DFT results

With DFT (r2SCAN), we obtain for tetragonal CaCu₂O₂ (space group I4₁/amd, tetragonal) a bulk modulus of 92 GPa.
With DFT (r2SCAN), we obtain for the (010) surface of ErPdGa2 (space group Cmcm) a vacuum work function of 4.5 eV.
As measured, ZrB (Fm-3m) has a work function of 4.48 eV (Richardson work function, thermionic emission). With r2SCAN+rVV10, we obtain for a (0001)-oriented surface of rhombohedral ZrB (space group R3̄m, rhombohedral) a vacuum work function of 4.8 eV.
With DFT (r2SCAN), we obtain for monoclinic Ir₅ZnAl₃Si (space group C2/m, monoclinic) a net magnetization of 0.0 μ_B/atom.
With the study of adsorption in HSE06 (starting from r2SCAN's structures), we obtain for a (001)-oriented surface of tetragonal Ba₃Zr₂O₇ (space group I4/mmm, tetragonal) an energy of fluorine adsorption with the Heyd–Scuseria–Ernzerhof (HSE06) functional of 0.88 eV.
With hybrid DFT (HSE06), we obtain for α-LaB₃O₆ a calculated smallest valence-to-conduction band separation at the same k-point of 7.41 eV and a calculated band gap with SOC of 7.41 eV.
With DFT (r2SCAN), we obtain for trigonal Ti₂TcNi₂Ga (space group P3̄m1, trigonal) a cell volume per atom of 13 Å³/atom.
Calculations on monoclinic MgWO₄·H₂O (space group P2₁/c, monoclinic) with DFT (r2SCAN) yield a bulk modulus of 40 GPa.
With DFT (r2SCAN), we obtain for CaYNiGa3 (space group I-4m2) a modulus of rigidity of 38 GPa and a tensile modulus of 96 GPa.
With DFT (r2SCAN), we obtain for hexagonal ordered LaTa₁.₅Nb₁.₅O₉ (space group P6̄, hexagonal) a density of 5.05 g/cm3, a formation energy ΔEcp relative to the most competing phases of 293 meV atom⁻¹ and a cohesive energy per atom of 6.87 eV atom⁻¹.
Calculations on monoclinic ordered Cd₀.₅Zn₀.₅Te₀.₇₅Se₀.₂₅ (space group C2, monoclinic) with r2SCAN+rVV10 yield a net magnetization of 0.0 μ_B/atom.
In experiments on YPtSb (F-43m), the volume is 23.05 Å³/atom (diffraction). With DFT (r2SCAN), we obtain for cubic YPtSb (space group F4̄3m, cubic) a cell volume per atom of 25 Å³/atom.
Calculations on triclinic La₂₃Se₃₂ (space group P1, triclinic) with DFT (r2SCAN) yield a net magnetization of 0.0 μ_B/atom.
Experimentally, NbGe2 (P6222) has a band gap of 0 eV (CrSi2 type, metallic, no gap). Calculations on hexagonal NbGe₂ (space group P6₂22, hexagonal) with revTPSS yield a calculated bandgap of 0.0 eV.
Calculations on a (100)-oriented surface of orthorhombic KBeN (space group Cmce, orthorhombic) with DFT (r2SCAN) yield an E_surf of 0.1 J/m².
Calculations on a (110)-oriented surface of cubic TlCuMg₂₄Cd₆S₃₂ (space group P4̄3m, cubic) with DFT (r2SCAN) (remark: may be polar) yield an E_surf of 0.6 J/m².
Calculations on tetragonal Ni₄Si (space group I4/m, tetragonal) with DFT (r2SCAN) yield a bulk modulus of 237 GPa.
In the lab, AgNiO2 (R-3m) shows a volume of 11.45 Å³/atom (diffraction). Calculations on monoclinic AgNiO₂ (space group Cm, monoclinic) with DFT (r2SCAN) yield a cell volume per atom of 12 Å³/atom.
With DFT (r2SCAN), we obtain for hexagonal Co₂TaAl (space group P6₃/mmc, hexagonal) a degree of current spin polarization (negative when minority-spin dominated) of 0.00 %, a lowest Drude plasma frequency in any crystal direction of 0.77 eV, a largest principal plasma frequency of 0.79 eV, a resistivity × mean free path (ρλ) of 164.1 10⁻¹⁶ Ω m², a resistivity–mean free path product along the most favorable axis of 153.6 10⁻¹⁶ Ω m² and a ρ0λ along the worst transport axis of 169.9 10⁻¹⁶ Ω m².
In experiments on NbO2 (I41/a), the formation enthalpy is -796.2 kJ/mol, or -2.751 eV/atom (298 K). With DFT (r2SCAN), we obtain for tetragonal NbO₂ (space group I4₁/amd, tetragonal) an enthalpy of formation of -2.7 eV atom⁻¹.
With DFT (r2SCAN), we obtain for a (0001)-oriented surface of trigonal Ca₂Ta₄C₅ (space group P3̄m1, trigonal) an E_surf of 0.7 J/m².
With DFT (r2SCAN), we obtain for Ti10Cd2PbB16 (space group P3m1) a density of 5.94 g/cm3, a formation energy ΔEcp relative to the most competing phases of 17 meV atom⁻¹, a cohesive energy per atom of 6.13 eV atom⁻¹ and a DOS at the Fermi level of 0.22 per eV per atom.
With G0W0@r2SCAN (with r2SCAN's spin-orbit coupling added), we obtain for monoclinic Pb₃SiO₅ (space group P2₁, monoclinic) a calculated min. direct gap (G0W0, incl. SOC) of 3.65 eV and a calculated minimum direct gap minus fundamental gap from G0W0 with spin-orbit coupling of 0.08 eV.
With DFT (r2SCAN), we obtain for a dilute P solute in SnGe2 (space group P-3m1) a P solution enthalpy of 0.15 eV, an enthalpy of dissolution per P atom at saturation of 0.25 eV, a relaxation volume of the P solute of 0.3 Å³ and a ΔH_sol(saturation) − ΔH_sol(elemental reference) of 0.11 eV.